crystal	space group	system	theory	remark	calculated band gap [eV]	experiment
AgCl	-	(110) surface slab, thickness t ≈ 10 Å	DFT (PBEsol)	-	0.79	-
InGa₃As₃Sb	Cm, No. 8	-	DFT (PBE)	-	0.00	-
beta-ZrNCl	-	-	vdW-DF-C09	-	1.65	band gap 2.5 eV
CdPb₃Sn₂S₆	Pm, No. 6	-	DFT-LDA	doubtful: the gap is so narrow that the bands may be crossed or inverted	0.10	-
In₂SeS	R3m, No. 160	2D sheet, 2-layer slab	rVV10	-	0.89	-
AlSb	F4̄3m, No. 216	(110) slab, 11.0 Å thin film	DFT-LDA	-	0.57	bulk AlSb (sphalerite, F-43m): band gap 1.58 eV (300 K, indirect)
NaYF4	R-3m	(11-20) surface, 7.7 Å film	HSEsol	-	8.00	-
LiNbO₃	C2/c, No. 15	-	r2SCAN+D3(BJ)-ATM	-	4.08	LiNbO3 (R3c): band gap 3.88 eV (UV absorption edge)
AlInO₃	P6₃/mmc, No. 194	(101̄0) slab, 5.6 Å thin film	DFT (PBEsol)	-	1.58	-
SnGe	Imm2, No. 44	(010) slab, film thickness: 7.2 Å, termination: H	hybrid DFT (HSE06)	-	0.67	-
HfSnSi₂O₈	I4̄, No. 82	-	DFT (r2SCAN)	-	3.78	-
Pb2SnSe2Te	Imm2	(100) surface, 6.5 Å film	hybrid DFT (HSE06)	doubtful: the step to a band edge, which was taken from another method's bands, may not hold here	0.21	-
Pb₅SSe₄	I4/mmm, No. 139	-	DFT (PBEsol)	-	0.15	-
SnPbS₂	P4/mmm, No. 123	-	PW91	-	0.00	SnPbS2 (Pnma): optical gap 1.05 eV
Ga₂AlAs₃	Imm2, No. 44	(010) slab, 18.3 Å thin film	PBE+D3	-	0.96	-
Li4NCl	R-3m	(11-20) surface, 7.2 Å film	DFT (PBEsol)	-	1.47	-